Simulation summary

orthorhombic SrPb2Te3 in No. 71
functional: DFT-PBEsol
atomic volume: 34.5 Å³ per atom

MgYCo4 in F-43m
functional: SevenNet-l3i5 (machine-learned potential)
atomic volume: 14.4 Å³ per atom

monoclinic InAl2Sb3 in No. 5
functional: hybrid DFT (HSE06)
atomic volume: 31.1 Å³ per atom

trigonal Mg2Y3In in No. 164
functional: DFT-PBEsol
atomic volume: 26.0 Å³ per atom

tetragonal BaMgBi2 in No. 129
functional: DFT-PBEsol
atomic volume: 33.4 Å³ per atom

Ca2Pd6Ga in C2/m
functional: DFT-PBEsol
atomic volume: 17.6 Å³ per atom

monoclinic Ga6NP3As2 in No. 6
functional: DFT (r2SCAN)
atomic volume: 19.4 Å³ per atom

orthorhombic AlGaTe5 in No. 36
functional: rev-vdW-DF2
atomic volume: 32.2 Å³ per atom

orthorhombic BaMo2F8 in No. 71
functional: hybrid DFT (HSE06)
remark: not the ground state
atomic volume: 15.1 Å³ per atom

tetragonal La2AgCu in No. 123
functional: r2SCAN+SOC
atomic volume: 25.9 Å³ per atom

hexagonal TaSn2 in No. 180
functional: SevenNet-0 (machine-learned potential)
remark: doubtful: it relaxed to a cell whose proportions differ from the given one's by over 8%
atomic volume: 21.9 Å³ per atom
measured: TaSn2 (Fddd): volume 22.04 Å³/atom (diffraction)

tetragonal Pt (platinum) in No. 139
functional: DFT (r2SCAN)
atomic volume: 15.5 Å³ per atom
measured: Pt (Fm-3m): volume 15.08 Å³/atom (diffraction)